{"compound": "tetragonal GaMg₃", "space_group": "I4/mmm, #139", "method": "r²SCAN", "remark": "without LO-TO splitting", "highest Γ-point phonon frequency [cm^-1]": 281}
{"compound": "hexagonal NaRb₂P", "space_group": "P6₃/mmc, #194", "system": "-0.75% biaxial strain parallel to (0001)", "method": "rSCAN", "V/N [Å^3/atom]": 34}
{"compound": "YPdZnGe2", "space_group": "I-4m2", "method": "PBEsol", "resistivity ρ at 300 K [uOhm cm]": 18}
{"compound": "orthorhombic Pd₂Re", "space_group": "Cmcm, #63", "method": "HSE06", "V/N [Å^3/atom]": 14}
{"compound": "orthorhombic RuB₂ (ruthenium diboride)", "space_group": "Pmmn, #59", "system": "-0.5% biaxial strain parallel to (010)", "method": "PBEsol+DMFT", "computed bandgap energy [eV]": 0.0, "measured": "unstrained RuB2 (orthorhombic layered, puckered boron honeycomb, Pmmn): band gap = 0 eV (metallic, no gap)"}
{"compound": "monoclinic CdNb₂Cl₆", "space_group": "C2/m, #12", "method": "vdW-DF-cx", "DOS near EF (about ±0.2 eV) [states/eV per atom]": 0.296}
{"compound": "rhombohedral SrZnO₂ (strontium zincate)", "space_group": "R-3m, #166", "system": "-2% biaxial strain parallel to (10-10)", "method": "r2SCAN+D4", "lowest optical phonon frequency at Γ (imaginary shown as negative) [cm^-1]": 116.5, "⟨ε∞⟩": 3.224, "mean long-wavelength refractive index": 1.796}
{"compound": "monoclinic Nb₂H", "space_group": "C2/m, #12", "method": "HSE06", "V/N [Å^3/atom]": 13}
{"compound": "BaThF6", "space_group": "Fm-3m", "method": "HSE06", "V/N [Å^3/atom]": 28}
{"compound": "Pt (platinum)", "method": "MEAM (force field)", "V/N [Å^3/atom]": 15, "measured": "volume = 15.08 Å³/atom (diffraction)"}
{"compound": "cubic CaRaBaSeO₆", "space_group": "F-43m, #216", "system": "same cell size and shape as BaRaCaTeO₆", "method": "r2SCAN+D3(BJ)", "remark": "without LO-TO splitting", "highest Γ-point phonon frequency [cm^-1]": 646}
{"compound": "rhombohedral Zn₂HgS₃", "space_group": "R3m, #160", "method": "LDA", "average electron effective mass [m0]": 0.11}
{"compound": "hexagonal Al₃CoRu₂Ti₃", "space_group": "P-62m, #189", "method": "optB88-vdW", "V/N [Å^3/atom]": 15}
{"compound": "MgGa2Se4", "space_group": "P-42m", "method": "r²SCAN", "V/N [Å^3/atom]": 25}
{"compound": "tetragonal AlCu₂Pt", "space_group": "P4/mmm, #123", "method": "r²SCAN", "V/N [Å^3/atom]": 13}
{"compound": "cubic MgTe (magnesium telluride)", "space_group": "Fm-3m, #225", "system": "+1.5% biaxial strain parallel to (111)", "method": "r²SCAN", "a [angstrom]": 5.987, "density [g cm⁻³]": 4.703, "mean distance to the closest neighbouring atom [angstrom]": 2.994, "shortest center-to-vertex distance in the Mg coordination polyhedron [angstrom]": 2.994, "distance from Mg to its farthest first-shell neighbor [angstrom]": 2.994, "lattice strain perpendicular to the (111) planes [%]": -0.850, "measured": "unstrained MgTe (wurtzite, P63mc): density = 3.85 g/cm³"}
{"compound": "monoclinic Cd₂BaTl₂O₄", "space_group": "C2/m, #12", "method": "LDA", "remark": "doubtful: it includes the strain energy of another functional's geometry", "E_form [eV per atom]": -1.3}
{"compound": "tetragonal Sn₃La₆O₂", "space_group": "I4/mmm, #139", "method": "HSE06", "lowest optical phonon frequency at Γ (imaginary shown as negative) [cm^-1]": 42.96}
{"compound": "rhombohedral LiInS₂ (lithium indium disulfide)", "space_group": "R-3m, #166", "method": "RPA@r2SCAN", "E_form [eV per atom]": -1.2}
{"compound": "trigonal SnTiS₃Te", "space_group": "P3m1, #156", "method": "rVV10", "DOS near EF (about ±0.2 eV) [states/eV per atom]": 0.628}
{"compound": "orthorhombic TiGeO₄", "space_group": "Cmmm, #65", "method": "PBEsol", "computed bandgap energy [eV]": 1.2}
{"compound": "stannite CdCu₂SiTe₄", "system": "+2% biaxial strain parallel to (110)", "method": "SevenNet-l3i5+D3(BJ) (machine-learned potential)", "strain energy [meV/atom]": 5.924, "average of the two in-plane principal stresses (tension taken as positive) [GPa]": 1.709}
{"compound": "CsY2TlSe4", "space_group": "P-6m2", "method": "B3PW91", "computed smallest direct gap [eV]": 3.594}
{"compound": "tetragonal AlGaBaSe₄", "space_group": "P4/nbm, #125", "system": "+1.5% equibiaxial strain in (001), other strain components zero", "method": "HSE06+BSE", "589 nm refractive index with excitonic contributions included": 2.581}
{"compound": "monoclinic Bi₂CaS₄", "space_group": "C2/m, #12", "method": "LDA", "E_form [eV per atom]": -0.9}
{"compound": "monoclinic Ag₂PtNiO₄", "space_group": "P2/m, #10", "system": "uniaxial strain ε = +3% along [010]", "method": "r²SCAN", "lowest optical phonon frequency at Γ (imaginary shown as negative) [cm^-1]": 16.10}
{"compound": "monoclinic Ag₄CaBaS₄", "space_group": "C2/m, #12", "method": "SOGGA", "remark": "doubtful", "⟨ε∞⟩": 8.091, "mean long-wavelength refractive index": 2.844}
{"compound": "tetragonal Hg₄CdS₅", "space_group": "I-4, #82", "method": "Stillinger-Weber (force field)", "C44 [GPa]": 32.54, "Poisson's ratio (Hill)": 0.321, "isotropic aggregate VP [km/s]": 3.808, "polycrystalline transverse sound velocity [km/s]": 1.955, "elastic Debye temperature θD [K]": 222.7}
{"compound": "SrRuSi3", "space_group": "I4mm", "system": "on the lattice of SrRuGe3", "method": "PBEsol", "resistivity ρ at 300 K [uOhm cm]": 66}
{"compound": "orthorhombic Ti₂HfGeO₈", "space_group": "Pmmm, #47", "method": "r2SCAN+rVV10", "E_form [eV per atom]": -3.1}
{"compound": "Ta7Cr", "space_group": "Cmmm", "method": "HSE06", "E_form [eV per atom]": 0.1}
{"compound": "rhombohedral AuGeAs", "space_group": "R3m, #160", "method": "PBEsol", "bulk modulus K [GPa]": 63}